## L10 CoNi [P4/mmm, No. 123], Cmmm symmetry prior to relaxation
MS1 results
density of states within about 0.2 eV of the Fermi level: 0.674 states/eV per atom
mean Fermi velocity: 4.578 10⁵ m/s
spin polarisation near the Fermi level: -56.24 %
largest spin moment on one atom: 1.907 μB
energy relative to the P4/mmm structure: -2.07 meV/atom
experiment: CoNi (alloy, Fm-3m): ordered moment = 1.8 μB (for Co, neutron diffuse scattering)

## MnGe [P213], +1.5% uniaxial strain along [001]
HSE results
density of states within about 0.2 eV of the Fermi level: 0.449 states/eV per atom
spin polarisation near the Fermi level: -8.72 %
largest spin moment on one atom: 3.201 μB
experiment: unstrained MnGe (B20 cubic, P213): ordered moment = 1.83 μB (for Mn, 10 K, neutron powder diffraction)

## IrNi<sub>7</sub> [Fm-3m, No. 225], under uniaxial strain of +3% in the [001] direction, other dimensions fixed
GGA-PBEsol results
density of states within about 0.2 eV of the Fermi level: 1.831 states/eV per atom
spin polarisation near the Fermi level: -51.22 %
largest spin moment on one atom: 0.794 μB
energy relative to the unstrained cell: 9.246 meV/atom
uniaxial stress, positive in tension: 9.056 GPa

## PdAuSn<sub>4</sub> [P4/mmm, No. 123]
GGA-PBEsol results
density of states within about 0.2 eV of the Fermi level: 0.402 states/eV per atom

## Ca<sub>2</sub>Au<sub>3</sub>As<sub>4</sub> [P4mm, No. 99]
LAK results
density of states within about 0.2 eV of the Fermi level: 0.406 states/eV per atom

## ditungsten boride (W<sub>2</sub>B) [I4/mcm, No. 140], shear strain of +5.4% between the [001] and [100] directions
r2SCAN+SOC results
density of states within about 0.2 eV of the Fermi level: 0.485 states/eV per atom

## GaS [P63/mmc], started as NiAs type
LDA results
remark: doubtful
density of states within about 0.2 eV of the Fermi level: 0.294 states/eV per atom

## HfWTi<sub>2</sub>Si<sub>4</sub> [Pmm2, No. 25], P = 6 GPa
HSE results
density of states within about 0.2 eV of the Fermi level: 0.340 states/eV per atom

## ordered In<sub>2</sub>SSe<sub>0.5</sub>Te<sub>1.5</sub> [Imm2, No. 44], lattice parameters set to Sb<sub>4</sub>S<sub>2</sub>SeTe<sub>3</sub> values
GGA-PBEsol results
density of states within about 0.2 eV of the Fermi level: 0.539 states/eV per atom

## ZrIrNiSn [R3m, No. 160], +2.4% axial strain in the [11-20] direction
vdW-DF-cx results
density of states within about 0.2 eV of the Fermi level: 0.793 states/eV per atom
mean Fermi velocity: 2.932 10⁵ m/s

## Mg<sub>4</sub>AgAl<sub>3</sub> [P4/mmm, No. 123]
optB86b-vdW results
density of states within about 0.2 eV of the Fermi level: 0.374 states/eV per atom

## WNb2S4Se2 [P3m1], +4.5% biaxial strain in the (0001) plane, other dimensions held
r2SCAN+D3(BJ) results
density of states within about 0.2 eV of the Fermi level: 0.709 states/eV per atom
energy relative to the unstrained cell: 56.21 meV/atom
mean in-plane stress, positive in tension: 9.230 GPa

## ScNi<sub>2</sub>Cd [Fm-3m, No. 225], lattice parameters set to ScPd<sub>2</sub>Cd values
r²SCAN results
density of states within about 0.2 eV of the Fermi level: 0.753 states/eV per atom
mean Fermi velocity: 4.081 10⁵ m/s
spin polarisation near the Fermi level: -24.56 %
elastic constant C11: 52.26 GPa
elastic constant C12: 56.47 GPa
elastic constant C44: 43.89 GPa

## V2MoO6 [P-31m], +2.4% biaxial strain in the (0001) plane
GGA-PBEsol results
density of states within about 0.2 eV of the Fermi level: 0.443 states/eV per atom
spin polarisation near the Fermi level: 56.78 %
largest spin moment on one atom: 1.363 μB
energy relative to the unstrained cell: 11.30 meV/atom
mean in-plane stress, positive in tension: 7.961 GPa

## Nb<sub>3</sub>W<sub>5</sub> [Im-3m, No. 229], (001) biaxial strain, ε = -2.4%
r2SCAN+SOC results
density of states within about 0.2 eV of the Fermi level: 0.432 states/eV per atom

## rock-salt gallium(III) arsenide [Fm-3m, No. 225]
HSE results
density of states within about 0.2 eV of the Fermi level: 0.466 states/eV per atom
mean Fermi velocity: 10.44 10⁵ m/s

## TiMnIrPt [Pmmm, No. 47], lattice parameters set to TiMnCoPt values
r²SCAN results
remark: doubtful: it relaxed to a cell whose proportions differ from the given one's by over 8%
density of states within about 0.2 eV of the Fermi level: 0.436 states/eV per atom
mean Fermi velocity: 4.524 10⁵ m/s
spin polarisation near the Fermi level: -60.77 %
largest spin moment on one atom: 3.757 μB
orbital moment of the most magnetic element: 0.023 μB

## Ca<sub>2</sub>WO<sub>4</sub> [I4/mmm, No. 139]
HSE results
density of states within about 0.2 eV of the Fermi level: 0.190 states/eV per atom

## HfSn2Te6 [C2/m], -1% uniaxial strain along [001]
LDA results
remark: doubtful
density of states within about 0.2 eV of the Fermi level: 0.524 states/eV per atom

## C11b molybdenum digermanide, under uniaxial strain of +3% in the [100] direction, other dimensions fixed
r²SCAN results
density of states within about 0.2 eV of the Fermi level: 0.167 states/eV per atom
mean Fermi velocity: 3.864 10⁵ m/s
energy relative to the unstrained cell: 13.15 meV/atom
uniaxial stress, positive in tension: 9.278 GPa

## Hf6Sn2As [P-62m]
optB88-vdW results
density of states within about 0.2 eV of the Fermi level: 0.399 states/eV per atom

## NiCuAl<sub>2</sub> [Cmme, No. 67], lattice parameters set to IrCuAl<sub>2</sub> values
HSEsol+SOC results
density of states within about 0.2 eV of the Fermi level: 0.283 states/eV per atom

## Mg3YLu2Co2Au [Amm2], on the lattice of Mg3YLu2Ir2Au
r²SCAN results
density of states within about 0.2 eV of the Fermi level: 0.760 states/eV per atom

## Ti5C2N3 [Immm]
HSE results
density of states within about 0.2 eV of the Fermi level: 0.280 states/eV per atom